Calculated properties

We ran DFT (PBEsol) on Sc2In3AlN6 (Pmm2) (at 4 GPa) and found that its hole effective mass mh* harmonically averaged over directions is 0.474 m₀.
We ran DFT (r2SCAN) on InGa3N2As2 (Pm, #6) (+1% uniaxial strain along [010]) and found that its DOS within ~0.2 eV of EF is 0.096 states/eV per atom, its energy relative to the unstrained structure is 0.620 meV/atom and its uniaxial stress (+ tensile, − compressive) is 1.120 GPa.
We ran WC on TiNiSi4 (Amm2, #38) (remark: doubtful: it includes the strain energy of another functional's geometry) and found that its formation enthalpy is -0.3 eV/atom.
We ran DFT (PBE) on CsNaCl2 (R-3m, #166) (-1.5% biaxial strain in the (0001) plane) and found that its lattice strain Δd/d0 of the (0001) planes is 1.157 %.
We ran DFT (LDA) on FePt2Ni5 (P4/mmm) (+0.75% biaxial strain in the (001) plane) and found that its net spin moment is 0.8 Bohr magnetons per atom.
When AgCuH2O2 (P-4m2, #115) is calculated with DFT (PBE), the calculated band gap is 0.0 eV.
We ran DFT (PBE) on alpha-BiNbO4 and found that its cell volume per atom is 14 A^3/atom. In experiments on it, the volume is 13.83 Å³/atom (diffraction).
We ran DFT (PBEsol) on Ti2NO (R-3m, #166) and found that its DOS within ~0.2 eV of EF is 0.395 states/eV per atom and its average band velocity magnitude at EF is 5.416 10⁵ m/s.
When BiTaO4 (I4_1/a, #88) is calculated with HSE06@PBE, the calculated minimum direct band gap is 4.983 eV. In the lab, BiTaO4 (P-1) shows a band gap of 2.77 eV (powder, UV-visible diffuse reflectance).
When Pb2SnTiO6 (P4/mmm, #123) (at 12 GPa) is calculated with PW91, the calculated minimum direct band gap is 2.453 eV.
When CaHg5 (F-43m, #216) (on the lattice of CaGa5) is calculated with PBE+D4 (remark: doubtful), the N(EF) is 0.348 states/eV per atom.
We ran DFT (LDA) on wurtzite BeTe (-0.75% uniaxial strain along [11-20]) and found that its energy relative to the unstrained structure is 0.518 meV/atom and its uniaxial stress (+ tensile, − compressive) is -0.870 GPa.
When RuSi2 (I4/mmm, #139) is calculated with SCAN, the calculated band gap is 0.0 eV.
We ran GFN1-xTB (tight binding) on SiGe (P3m1, #156) (+1% uniaxial strain along [1-100], other dimensions held) and found that its energy relative to the unstrained structure is 0.927 meV/atom and its uniaxial stress (+ tensile, − compressive) is 1.281 GPa.
We ran DFT (r2SCAN) on B2 VRu (Pm-3m, #221) and found that its cell volume per atom is 13 A^3/atom. Measurements on VRu (Pm-3m) find a volume of 13.50 Å³/atom (diffraction).
When Ti2ZrSnO8 (I-4, #82) (-2.4% uniaxial strain along [001]) is calculated with DFT (PBEsol) (remark: doubtful), the electron band mass is 3.33 m₀.
We ran MACE-MPA-0 (machine-learned potential) on MgNiO2 (Fd-3m) and found that its Voigt–Reuss–Hill shear modulus is 104.6 GPa, its polycrystalline Young's modulus (Hill) is 259.7 GPa, its elastic stiffness c11 is 289.2 GPa, its elastic stiffness c12 is 106.1 GPa, its elastic stiffness c44 is 114.4 GPa and its polycrystalline Poisson's ratio ν (Hill average) is 0.241.
When CdHgPCl (Pmm2) (+2.4% biaxial strain in the (010) plane) is calculated with PBE+D3(BJ) (remark: doubtful), the hole effective mass mh* harmonically averaged over directions is 0.521 m₀.
When zinc-blende AlAs (F-43m) is calculated with DFT (r2SCAN), the formation enthalpy is -0.6 eV/atom. Measurements on it find a formation enthalpy of -29 kcal/mol.
When double perovskite Ca2TiSiO6 (+4.5% biaxial strain in the (001) plane, other dimensions held) is calculated with DFT (PBE), the calculated minimum direct band gap is 2.133 eV.
We ran WC on Ca (Fm-3m, #225) (at 8 GPa) and found that its cell volume per atom is 30 A^3/atom.
We ran PET-OMat-S (machine-learned potential) on InGaO3 (P6_3/mmc, #194) and found that its Voigt–Reuss–Hill shear modulus is 72.64 GPa, its polycrystalline Young's modulus (Hill) is 190.1 GPa, its elastic stiffness c11 is 256.0 GPa, its elastic stiffness c12 is 132.2 GPa, its elastic stiffness c13 is 116.8 GPa and its elastic stiffness c33 is 249.0 GPa.
We ran HSEsol on Nb2WVO8 (Cmm2, #35) and found that its highest spin magnetic moment among all atomic sites is 2.051 μ_B.
When TaNbP2 (Pmm2) (-1% biaxial strain in the (001) plane) is calculated with DFT (PBEsol), the calculated band gap is 0.0 eV.
When LaScTa2O8 (Cm, #8) is calculated with DFT (r2SCAN) (remark: doubtful: it includes the strain energy of another functional's geometry), the formation enthalpy is -3.4 eV/atom.
We ran BLYP on Fe4STe3 (Pmm2, #25) (-1% biaxial strain in the (100) plane) (remark: doubtful: it relaxed to a cell whose proportions differ from the given one's by over 8%) and found that its cell volume per atom is 25 A^3/atom.
When SrAl2HfO6 (Imm2) is calculated with DFT (PBEsol), the electron band mass is 1.11 m₀.
When rock-salt TiN (Fm-3m) is calculated with DFT (PBE), the cell volume per atom is 10 A^3/atom. In experiments on it, the volume is 9.49 Å³/atom (diffraction).
When PtCoO2 delafossite is calculated with revPBE, the average band velocity magnitude at EF is 5.808 10⁵ m/s.
We ran DFT (PBEsol) on TiS (P-6m2, #187) (+1% uniaxial strain along [0001]) and found that its mean ε_trans is -0.295 %.
We ran PBE+D3(BJ) on wurtzite GaAs and found that its Voigt–Reuss–Hill shear modulus is 41.89 GPa, its polycrystalline Young's modulus (Hill) is 104.3 GPa, its elastic stiffness c11 is 130.0 GPa, its elastic stiffness c12 is 44.72 GPa and its elastic stiffness c13 is 27.79 GPa. Measurements on GaAs (F-43m) find a shear modulus of 46.6 GPa and a Young's modulus of 118 GPa.
We ran hybrid DFT (HSE06) on Hf3ZrO8 (P-43m, #215) and found that its calculated band gap is 5.9 eV.